Crystal	Symmetry	System	experimental value	Functional	Remark	Result
lautite (CuAsS)	-	(010) surface plane, 3.8 Å thick film	-	DFT (PBE)	-	density of states within about 0.2 eV of the Fermi energy 0.180 states/eV per atom
CuCrSe2	R3m	(11-20) surface, 3.7 Å film	-	DFT (PBEsol)	-	density of states within about 0.2 eV of the Fermi energy 0.430 states/eV per atom; spin polarisation near the Fermi level 100 %; max. atomic spin moment ms 2.983 Bohr magnetons
silver gallium oxide	P3m1	-	-	WC	doubtful	density of states within about 0.2 eV of the Fermi energy 0.198 states/eV per atom
CaN2	I4/mmm	(100) surface, 8.9 Å film	-	DFT-LDA	-	density of states within about 0.2 eV of the Fermi energy 0.574 states/eV per atom
NiFe	P-6m2	(11-20) surface, 4.9 Å film	-	r2SCAN+rVV10	-	density of states within about 0.2 eV of the Fermi energy 0.627 states/eV per atom; spin polarisation near the Fermi level -55.18 %; max. atomic spin moment ms 3.139 Bohr magnetons
MgCd3	-	(0001) film, about 10 Å thick, with Li for the outermost Mg	-	DFT (PBE)	doubtful	density of states within about 0.2 eV of the Fermi energy 0.342 states/eV per atom
Co2Ni2Cu	R-3m	(10-11) surface, 4.2 Å film	-	r2SCAN+rVV10	-	density of states within about 0.2 eV of the Fermi energy 0.792 states/eV per atom; spin polarisation near the Fermi level -60.97 %; max. atomic spin moment ms 2.042 Bohr magnetons
InAgTi2(110) surface	P4mm	4.6 Å thick film	-	revPBE	-	density of states within about 0.2 eV of the Fermi energy 1.455 states/eV per atom
manganese aluminum germanide	-	(100)-cut slab, ≈10 Å thick, Mn → Cr substitution at the outermost Mn sites	-	PBE+rVV10L	-	density of states within about 0.2 eV of the Fermi energy 0.539 states/eV per atom; spin polarisation near the Fermi level -10.90 %; max. atomic spin moment ms 2.511 Bohr magnetons
ZrInCN	-	(110)-cut slab, ≈9-Å-thick layer with the outermost In substituted by Ga, indices in the ordered crystal's lattice basis	-	DFT (PBE)	-	density of states within about 0.2 eV of the Fermi energy 0.256 states/eV per atom
rhombohedral bismuth	R-3m	-	-	DFT (PBE)	doubtful	density of states within about 0.2 eV of the Fermi energy 0.056 states/eV per atom
rock-salt hafnium mononitride(001) surface	Fm-3m	18.2 Å thick film	-	r2SCAN+SOC	-	density of states within about 0.2 eV of the Fermi energy 0.288 states/eV per atom
PbAu2Ca2(100) surface	P4/mbm	3.9 Å thick film	-	PBE+D3(BJ)	doubtful	density of states within about 0.2 eV of the Fermi energy 0.568 states/eV per atom
AgAu5	-	(100)-cut slab, ≈14-Å-thick layer, film plane {111} in the underlying cubic frame, outermost Au exchanged for Zn	-	DFT (PBEsol)	doubtful	density of states within about 0.2 eV of the Fermi energy 0.362 states/eV per atom
NbW2	Cmmm	(010) surface, 9.1 Å film	-	DFT (PBE)	-	density of states within about 0.2 eV of the Fermi energy 0.781 states/eV per atom
C49 titanium disilicide(100) surface	Cmcm	8.9 Å thick film	-	DFT-LDA	-	density of states within about 0.2 eV of the Fermi energy 0.550 states/eV per atom
SnTiSe4	C2/m	two-dimensional crystal, 2-layer	-	DFT (PBEsol)	-	density of states within about 0.2 eV of the Fermi energy 0.226 states/eV per atom
α-chromium metal	-	-	-	DFT (PBE)	-	density of states within about 0.2 eV of the Fermi energy 0.716 states/eV per atom; average Fermi velocity 5.157 10⁵ m/s
Au3CuSn4	C2/m	(100) surface, 10.8 Å film	-	DFT (PBEsol)	doubtful	density of states within about 0.2 eV of the Fermi energy 0.479 states/eV per atom
hcp cadmium metal(0001) surface	-	13.2 Å thick film	-	r2SCAN meta-GGA	-	density of states within about 0.2 eV of the Fermi energy 0.198 states/eV per atom
CaMn2Ge2	I4/mmm	-	ordered moment 2.7 μB (for Mn, roughly, at 2 K, by neutron diffraction)	r2SCAN meta-GGA	-	density of states within about 0.2 eV of the Fermi energy 0.490 states/eV per atom; spin polarisation near the Fermi level -17.92 %; max. atomic spin moment ms 2.691 Bohr magnetons
C14 Ni3W2Si(10-10) surface	-	8.2 Å thick film	-	DFT (PBE)	-	density of states within about 0.2 eV of the Fermi energy 1.150 states/eV per atom
GaMnNi2(100) surface	I4/mmm	3.7 Å thick film	-	DFT (PBEsol)	-	density of states within about 0.2 eV of the Fermi energy 0.587 states/eV per atom; spin polarisation near the Fermi level -8.04 %; max. atomic spin moment ms 3.708 Bohr magnetons
CoAg	R-3m	(11-20) surface, 6.8 Å film	-	revPBE	-	density of states within about 0.2 eV of the Fermi energy 1.073 states/eV per atom; spin polarisation near the Fermi level -67.21 %; max. atomic spin moment ms 1.952 Bohr magnetons